RhIn2 in P4/mmm, Pd_Rh, 1 in 8
functional: HSE06
N(E) within ~0.4 eV of E_F: 0.387 states/eV per atom

TaWSe2Te2 in P3m1, S_Se (site 2 of 4), 1 in 12
functional: HSE06
N(E) within ~0.4 eV of E_F: 0.332 states/eV per atom

NbMo in Pm-3m
functional: GGA-PBEsol
N(E) within ~0.4 eV of E_F: 0.666 states/eV per atom

TaRe3S4Te4 in R3m, As substituting for Te (next to 3 Re), 1 in 16
functional: r²SCAN
N(E) within ~0.4 eV of E_F: 0.394 states/eV per atom

Ca6Ag16N in Im-3m, neutral V_Ag (6-fold site), 46-atom cell
functional: r²SCAN
N(E) within ~0.4 eV of E_F: 0.357 states/eV per atom

L21 TiCo2Al, Sr_Ti, 1 in 8
functional: r²SCAN
N(E) within ~0.4 eV of E_F: 0.409 states/eV per atom
spin polarization around the Fermi energy: 65.42 %
total spin magnetic moment of the cell: 6.004 μ_B
maximum atom-resolved spin moment: 0.734 μ_B

NbMoSSe3 in Pmm2, neutral Nb vacancy (next to 6 Se), 24-atom cell
functional: rVV10
remark: doubtful: the cell, or its vacuum, may be too small for this result
N(E) within ~0.4 eV of E_F: 0.459 states/eV per atom

Ti23PbAu8 in I-4m2
functional: r²SCAN
N(E) within ~0.4 eV of E_F: 1.008 states/eV per atom

Mg2ZnGa9 in P4/mmm, neutral Mg_i, 24-atom cell
functional: r²SCAN
N(E) within ~0.4 eV of E_F: 0.293 states/eV per atom

Ti4NbNi3Ge4 in Pm, Au_Ni (3-fold site), 1 in 6
functional: GGA-PBEsol
N(E) within ~0.4 eV of E_F: 0.688 states/eV per atom

Mn3AuN in Pm-3m, C_N, 1 in 8
functional: r²SCAN
remark: not the ground state
N(E) within ~0.4 eV of E_F: 0.285 states/eV per atom
spin polarization around the Fermi energy: -9.98 %
total spin magnetic moment of the cell: 87.51 μ_B
maximum atom-resolved spin moment: 3.472 μ_B

Sr2Ir2InSi in P4mm, Hf substituting for Sr (9-fold site), 1 in 8
functional: rev-vdW-DF2
N(E) within ~0.4 eV of E_F: 0.533 states/eV per atom

low-temperature orthorhombic La2NiO4
functional: GGA-PBEsol
remark: doubtful: the moment doesn't fit the electron count, so bands are partly filled on this k-mesh
N(E) within ~0.4 eV of E_F: 0.271 states/eV per atom
spin polarization around the Fermi energy: -44.11 %
maximum atom-resolved spin moment: 0.495 μ_B
experiment: ordered moment = 1.7 μB (for Ni, roughly, by neutron diffraction)

V3B2 in P4/mbm
functional: r2SCAN-L
N(E) within ~0.4 eV of E_F: 0.395 states/eV per atom

Ta4N5 in I4/m
functional: LDA
N(E) within ~0.4 eV of E_F: 0.195 states/eV per atom

Zr3N2S in P6_3/mmc, Br_S, 1 in 6
functional: rMS-RPBEl
N(E) within ~0.4 eV of E_F: 0.295 states/eV per atom

Heusler MnCo2Si in Fm-3m, Rh substituting for Mn, 1 in 8
functional: LDA
N(E) within ~0.4 eV of E_F: 0.587 states/eV per atom
spin polarization around the Fermi energy: 6.76 %
total spin magnetic moment of the cell: 37.86 μ_B
maximum atom-resolved spin moment: 2.843 μ_B

Y2HfN3 in I4/mmm, Bi_Y, 1 in 10
functional: r²SCAN
N(E) within ~0.4 eV of E_F: 0.177 states/eV per atom

Nb5Si3 (pentaniobium trisilicide) in Fmmm
functional: HSE06
N(E) within ~0.4 eV of E_F: 0.322 states/eV per atom

NbPt8 in I4/mmm, neutral O interstitial, 27-atom cell
functional: AM05
N(E) within ~0.4 eV of E_F: 0.787 states/eV per atom

ε-dititanium nitride in P4_2/mnm, Sr_Ti, 1 in 16
functional: OFR2
N(E) within ~0.4 eV of E_F: 0.581 states/eV per atom

Al27CuNi17 in R3m
functional: r2SCAN+rVV10
N(E) within ~0.4 eV of E_F: 0.248 states/eV per atom

chromium gallium carbide MAX phase in P6_3/mmc, Na_Cr, 1 in 16
functional: TM
remark: doubtful
N(E) within ~0.4 eV of E_F: 0.718 states/eV per atom
spin polarization around the Fermi energy: 15.54 %
total spin magnetic moment of the cell: 7.059 μ_B
maximum atom-resolved spin moment: 1.867 μ_B

Hf3Si2 in P4/mbm, Ge_Si, 1 in 12
functional: HSE06
N(E) within ~0.4 eV of E_F: 0.506 states/eV per atom

YRhAu2 in P4/mmm, Lu substituting for Y, 1 in 8
functional: r2SCAN+SOC
N(E) within ~0.4 eV of E_F: 0.165 states/eV per atom

RuCu3O6 in R-3
functional: GGA-PBEsol
N(E) within ~0.4 eV of E_F: 0.629 states/eV per atom
spin polarization around the Fermi energy: 6.67 %
maximum atom-resolved spin moment: 0.661 μ_B

Cu2Cr3TaS8 in R-3m, Cd_Cr, 1 in 6
functional: BEEF-vdW
remark: not the ground state
N(E) within ~0.4 eV of E_F: 0.364 states/eV per atom
spin polarization around the Fermi energy: 57.65 %
total spin magnetic moment of the cell: 14.1 μ_B
maximum atom-resolved spin moment: 2.870 μ_B

TaCuGe2 in P4/nmm
functional: SG4
N(E) within ~0.4 eV of E_F: 0.274 states/eV per atom

La4RhGa3 in Pmm2, neutral V_Rh, 32-atom cell
functional: r²SCAN
N(E) within ~0.4 eV of E_F: 0.914 states/eV per atom

ZrTaCSn in P-3m1
functional: HSE06
N(E) within ~0.4 eV of E_F: 0.322 states/eV per atom

TaVRh6 in P4/mmm, neutral Vac_V, 32-atom cell
functional: GGA-PBEsol
N(E) within ~0.4 eV of E_F: 0.794 states/eV per atom

majindeite (Mg2Mo3O8), Ge_O (next to 2 Mg and 2 Mo), 1 in 16
functional: HSE06
remark: doubtful: the cell's symmetry or starting geometry may have kept it from a lower structure
N(E) within ~0.4 eV of E_F: 0.172 states/eV per atom